Calculated properties

crystal & symmetry & method & result & experiment \\
\hline
VPt & P4/mmm & r²SCAN & E_form -0.62 eV per atom & - \\
SrIn₂P₂ & R-3m & HSE & theoretical band-gap energy 0.85 eV & - \\
MgLa2Y & P4mm & LDA & volume per atom 29.4 Å³ per atom & - \\
CoSi₂ & I4/mcm & SG4 & volume per atom 11.8 Å³ per atom & CoSi2 (Fm-3m): volume 12.87 Å³/atom (diffraction) \\
HfMo3C2N2 & P3m1 & HSE & DOS within ~0.2 eV of EF 0.273 states/eV per atom & - \\
Zr₄Mo & I4/m & WC & DOS within ~0.2 eV of EF 1.269 states/eV per atom & - \\
PdNiSn & P4/nmm & r²SCAN & c-axis resistivity scaling figure of merit (ρ0λ) 30.27 10⁻¹⁶ Ω m² & - \\
Al₃BP₃Sb & Amm2 & r²SCAN+D3(BJ) & average electron effective mass 0.35 m₀ & - \\